Simulation summary

SCAN run on SrCaHf2O6 (strontium calcium hafnium oxide) (space group Fm-3m) finished: volume per atom = 14 A^3/atom
PBEsol+U run on ZnNi3O4 (zinc nickel oxide) (space group R-3m), (0001) in-plane biaxial strain of -1% finished: maximum site-projected spin moment = 1.702 μB
PBEsol run on C7Si5 (space group P3m1) finished: theoretical Eg = 0.0 eV
PBEsol run on AsO3Pb (space group Fm-3m), at p = 2 GPa finished: frequency of the lowest Γ-point optical mode (negative values denote imaginary frequencies) = -142.4 cm-1
PBE run on V3Se4 (vanadium selenide) (space group C2/m), (001) in-plane biaxial strain of +2% finished: net spin moment = 0.3 Bohr magnetons per atom
MACE-MPA-0 (machine-learned potential) run on K2ZrWCl6 (potassium zirconium tungsten chloride) (space group P-3m1) (remark: doubtful: it relaxed to a cell whose proportions differ from the given one's by over 8%) finished: frequency of the lowest Γ-point optical mode (negative values denote imaginary frequencies) = -63.20 cm-1
PET-OMAD-S (machine-learned potential) run on Na6Sn2S7 (sodium tin sulfide) (space group C2/c) finished: volume per atom = 24 A^3/atom [lab value: volume 24.72 Å³/atom (diffraction)]
RPBE run on AgAl5S8 (silver aluminum sulfide) (space group F-43m) finished: volume per atom = 19 A^3/atom